GGA-PBE run on rock-salt HfC [Fm-3m], (110) surface, 6.6 Å film finished: work function = 3.31 eV [measured: HfC (Fm-3m): work function = 3.4 eV]
SevenNet-0 (machine-learned potential) run on Zr2CN [R-3m, rhombohedral], hafnium atom occupying a zirconium lattice site (Hf_Zr), 1 in 14 finished: substitution energy = -0.25 eV
HSE06@PBE run on rock-salt PbSe [Fm-3m] finished: calculated band gap = 0.69 eV [measured: band gap = 0.27 eV (powder, diffuse reflectance)]
GGA-PBE run on Sn [Cmce, orthorhombic], (001) surface, 12.9 Å film finished: mean distance to the nearest neighbour = 3.128 Å, distance between the film's outermost nuclei = 11.20 Å, shortest distance between two atoms = 3.091 Å
MACE-MPA-0 (machine-learned potential) run on K4AgAuSb2 [C2/m, monoclinic], neutral gold on the silver site (Au_Ag), 32-atom cell, from the pure elements finished: formation energy = -0.41 eV
PBE+D3 run on Au2P3 [C2/m, monoclinic], cadmium atom occupying a gold lattice site (Cd_Au) (2-fold site), 1 in 12 (remark: doubtful: it includes the strain energy of another functional's geometry) finished: substitution energy = 0.20 eV
PET-OMAD-S+D3(BJ) (machine-learned potential) run on WMo2S6 [Cm, monoclinic], 2D sheet, 4 layers finished: cleavage energy = 0.93 J/m²
MS2 run on OsFe2NiB4 [Pm, monoclinic] (remark: doubtful: it includes the strain energy of another functional's geometry) finished: energy of mixing from OsFe3B4 and OsNi3B4 in the Pm structure = -19.72 meV/atom
r²SCAN run on rock-salt ZrN, oxygen atom occupying a nitrogen lattice site (O_N), 1 in 16 finished: density of states within about 0.4 eV of the Fermi level = 0.311 states/eV per atom
GGA-PBE run on galena (PbS), (110) surface, 6.4 Å film finished: work function = 4.27 eV [measured: PbS (Fm-3m): work function = 4.8 eV]
GGA-PBE run on Pb2ZrTiO6 [P4mm, tetragonal] finished: lattice constant a = 4.002 Å, lattice constant c = 8.911 Å
PET-OMat-S (machine-learned potential) run on ordered CdSe0.5S0.5 [P-4m2, tetragonal] finished: highest zone-centre vibration of the computed cell = 252.6 cm⁻¹, energy of mixing from CdS and CdSe in the F-43m structure = 5.672 meV/atom
PET-OMat-S+D3(BJ) (machine-learned potential) run on hawleyite (CdS) finished: volume = 25.2 Å³ per atom [measured: volume = 24.81 Å³/atom (diffraction)]
r²SCAN+rVV10 run on GeBiSbTe4 [R3m, rhombohedral], 2D sheet, 1 layer (remark: doubtful) finished: ionization potential = 5.18 eV
GGA-PBE run on PtS2 [P-3m1, trigonal], 2D sheet, 2 layers (remark: doubtful: it includes the strain energy of another functional's geometry) finished: cleavage energy = -0.15 J/m²
SCAN run on TlGaSSe, neutral sulfur on the selenium site (S_Se) in a sheet, 36-atom cell, from the pure elements (remark: doubtful: it includes the strain energy of another functional's geometry) finished: formation energy = -0.08 eV
r²SCAN+D3(BJ) run on β-LiAl, (110) surface, 6.7 Å film finished: work function = 4.13 eV
GGA-PBEsol run on MnNiF4 [Cmmm, orthorhombic], neutral fluorine self-interstitial (F_i), 24-atom cell finished: largest shift of a host atom = 0.705 Å
GGA-PBE run on CuAgGa2Se4 [I-4, tetragonal] finished: energy of mixing from AgGaSe2 and CuGaSe2 in the I-42d structure = 8.382 meV/atom, highest zone-centre vibration of the computed cell = 240.3 cm⁻¹
PET-OMat-S (machine-learned potential) run on AgCu5Sn2 [Amm2, orthorhombic] finished: shear modulus (Hill average) = 29.89 GPa, Young's modulus (Hill average) = 81.33 GPa
LDA run on ZrSeTe [P3m1, trigonal], 2D sheet, 2 layers finished: work function = 5.15 eV
PBE0@PBE run on alpha-GeSe [Pnma, orthorhombic], 2D sheet, 3 layers finished: ionization potential = 5.16 eV [measured: GeSe (orthorhombic layered, Pnma): ionisation energy = 5.48 eV (XPS)]
PBE0 run on CuTaO3 [Cmcm, orthorhombic] finished: calculated widest gap near the Fermi level = 3.796 eV, calculated gap between filled and empty levels = 3.796 eV [measured: CuTaO3 (R-3c): band gap = 2.23 eV (powder, diffuse reflectance)]
GGA-PBEsol run on BeGeCTe [I212121, orthorhombic], neutral tellurium-site vacancy (V_Te), under +3% of biaxial strain in the (010) plane (on the ordered crystal's own axes), 32-atom cell (remark: doubtful: the average over energy may be far from the value at the Fermi level itself, and can even change the other way) finished: density of states within about 0.4 eV of the Fermi level = 0.234 states/eV per atom
revPBE run on NiCoAl [F-43m, cubic], (110) surface, 9.7 Å film finished: density of states within about 0.2 eV of the Fermi level = 1.357 states/eV per atom, spin polarisation near the Fermi level = -68.80 %, largest spin moment on one atom = 1.367 μB
GGA-PBEsol run on CsBa [Pm-3m, cubic] finished: volume = 75.8 Å³ per atom
EAM (force field) run on Cu4Al3 [R-3m], (11-20) surface, 6.7 Å film finished: surface energy = 1.36 J/m²
r²SCAN run on Sn2RhVTe6, 2D sheet finished: ionization potential = 5.02 eV
GGA-PBE run on Hf2RuNi [Fm-3m, cubic] finished: formation energy = -0.55 eV per atom
GGA-PBEsol run on Nb2RuPt [P4/mmm, tetragonal], (110) surface, 8.1 Å film finished: work function = 4.62 eV
GGA-PBEsol run on B2 CsCl finished: volume = 33.5 Å³ per atom [measured: volume = 34.84 Å³/atom (diffraction)]
r²SCAN+rVV10 run on ferrite (Fe) finished: net magnetic moment = 2.59 μB per atom [measured: saturation moment per atom = 2.2 μB (bcc, 0 K)]